{"compound": "Pd2Ga", "space_group": "P-62m", "system": "constrained to the Ag2Ga lattice", "method": "r2SCAN", "density of states within about 0.2 eV of the Fermi level [states/eV per atom]": 0.439}
{"compound": "Li2NbOsO6", "space_group": "R3", "method": "PBEsol", "density of states within about 0.2 eV of the Fermi level [states/eV per atom]": 0.580}
{"compound": "TaMo", "space_group": "Cmmm", "method": "LDA", "density of states within about 0.2 eV of the Fermi level [states/eV per atom]": 0.714, "mean Fermi velocity [10⁵ m/s]": 6.574}
{"compound": "CaTl2Si2", "space_group": "P4mm", "system": "ε_biax = +1% in the (110) plane", "method": "r²SCAN+D3(BJ)", "remark": "doubtful", "density of states within about 0.2 eV of the Fermi level [states/eV per atom]": 0.214}
{"compound": "NbCrGe", "space_group": "P-62m", "method": "PBE", "density of states within about 0.2 eV of the Fermi level [states/eV per atom]": 0.563}
{"compound": "BaCrSb2", "space_group": "I4/mmm", "system": "P = 6 GPa", "method": "LAK", "density of states within about 0.2 eV of the Fermi level [states/eV per atom]": 0.594, "largest spin moment on one atom [μB]": 3.592}
{"compound": "palladium oxide (PdO)", "space_group": "Fm-3m", "method": "TPSS", "density of states within about 0.2 eV of the Fermi level [states/eV per atom]": 0.629, "mean Fermi velocity [10⁵ m/s]": 6.526}
{"compound": "NbSeTe", "space_group": "P63mc", "method": "vdW-DF-cx", "density of states within about 0.2 eV of the Fermi level [states/eV per atom]": 1.031}
{"compound": "BaPbRu2O6", "space_group": "I-42m", "method": "r2SCAN", "density of states within about 0.2 eV of the Fermi level [states/eV per atom]": 0.278, "spin polarisation near the Fermi level [%]": -68.27, "largest spin moment on one atom [μB]": 1.487}
{"compound": "HfWN2", "space_group": "P-3m1", "method": "WC", "density of states within about 0.2 eV of the Fermi level [states/eV per atom]": 0.222}
{"compound": "GaAlNP", "space_group": "Pmm2", "system": "+1.5% uniaxial strain along [100], other dimensions held", "method": "PBE", "remark": "doubtful", "density of states within about 0.2 eV of the Fermi level [states/eV per atom]": 0.033}
{"compound": "LaMnCu2", "space_group": "P4/mmm", "method": "PBEsol", "remark": "not the ground state", "density of states within about 0.2 eV of the Fermi level [states/eV per atom]": 0.706, "mean Fermi velocity [10⁵ m/s]": 4.171, "spin polarisation near the Fermi level [%]": -21.26, "largest spin moment on one atom [μB]": 3.590}
{"compound": "γ-MoC", "space_group": "P-6m2", "system": "at 3 GPa", "method": "RPBE", "density of states within about 0.2 eV of the Fermi level [states/eV per atom]": 0.218, "mean Fermi velocity [10⁵ m/s]": 5.501}
{"compound": "lead iron tantalate (Pb2FeTaO6)", "space_group": "P4/mmm", "method": "PBEsol", "remark": "not the ground state", "density of states within about 0.2 eV of the Fermi level [states/eV per atom]": 0.308, "spin polarisation near the Fermi level [%]": -46.14, "largest spin moment on one atom [μB]": 3.256, "experimental value": "Pb2FeTaO6 (alloy, R3m): ordered moment 3.08 μB (for Fe, 10 K, neutron powder diffraction)"}
{"compound": "RuNi2Al", "space_group": "Fm-3m", "method": "WC", "density of states within about 0.2 eV of the Fermi level [states/eV per atom]": 1.452, "mean Fermi velocity [10⁵ m/s]": 1.419, "spin polarisation near the Fermi level [%]": -43.15, "largest spin moment on one atom [μB]": 0.453}
{"compound": "TiSSe", "space_group": "R3m", "method": "LDA", "remark": "doubtful", "density of states within about 0.2 eV of the Fermi level [states/eV per atom]": 0.294}